Calculated properties

At the PET-MAD-S 1.6 (machine-learned potential) level, SnHgCu2Te4 (space group I-42m, tetragonal) (remark: without LO-TO splitting) shows a highest zone-center phonon of 182 cm-1. At the PET-OMAD-S (machine-learned potential) level, ZrTiN2 (space group P-6m2) (remark: without LO-TO splitting) shows a highest zone-center phonon of 672 cm-1. According to PBEsol, ZnGa2GeN4 (space group I-42m) (+3% biaxial strain in the (001) plane) (remark: without LO-TO splitting) has a highest zone-center phonon of 686 cm-1. At the PBEsol level, pyrite-type palladium pernitride (remark: without LO-TO splitting) shows a highest zone-center phonon of 1119 cm-1. According to SevenNet-0+D3(BJ) (machine-learned potential), GaInS2Se (space group Cmc2_1, orthorhombic) (-1.5% uniaxial deformation along [010]) (remark: without LO-TO splitting) has a highest zone-center phonon of 344 cm-1. At the r2SCAN+D3(BJ) level, TaSe2 (tantalum diselenide) (space group R-3m, rhombohedral) (+3.38% shear deformation between [1-100] and [11-20]) (remark: without LO-TO splitting) shows a highest zone-center phonon of 269 cm-1. According to PET-OMAD-S (machine-learned potential), LuTlSe2 (space group R-3m) (remark: without LO-TO splitting) has a highest zone-center phonon of 150 cm-1. At the PET-OMAD-S (machine-learned potential) level, BiInY6O2 (space group Fm-3m, cubic) (+0.5% uniaxial deformation along [110]) (remark: without LO-TO splitting) shows a highest zone-center phonon of 419 cm-1. At the MACE-MPA-0 (machine-learned potential) level, ordered In0.5Ga0.5Sb (space group Cm, monoclinic) (remark: without LO-TO splitting) shows a highest zone-center phonon of 196 cm-1. According to PBEsol, Sn2BiNaO6 (space group Imm2, orthorhombic) (remark: without LO-TO splitting) has a highest zone-center phonon of 704 cm-1. According to PBEsol, CdSbP (space group C2, monoclinic) (+0.5% uniaxial deformation along [100]) (remark: without LO-TO splitting) has a highest zone-center phonon of 417 cm-1. In the lab, HgTe (zinc blende, F-43m) shows a highest zone-centre phonon of 116 cm⁻¹ (film, 1.5 K, resonant Raman scattering). According to HSE06, HgTe (space group P3221) (+1.2% shear strain between [11-20] and [0001]) (remark: without LO-TO splitting) has a highest zone-center phonon of 182 cm-1. According to MACE-MPA-0 (machine-learned potential), Cd3Mg5S6Se2 (space group P3m1) (remark: without LO-TO splitting) has a highest zone-center phonon of 372 cm-1. According to PBEsol, GaMn2C (space group P6_3/mmc, hexagonal) (lattice parameters set to Mo2GaC values) (remark: without LO-TO splitting) has a highest zone-center phonon of 545 cm-1. According to BEEF-vdW, AlTi2HfB (space group P4/mmm, tetragonal) (remark: without LO-TO splitting) has a highest zone-center phonon of 686 cm-1. At the optPBE-vdW level, BiSbSSe2 (space group P3m1, trigonal) (remark: without LO-TO splitting) shows a highest zone-center phonon of 217 cm-1.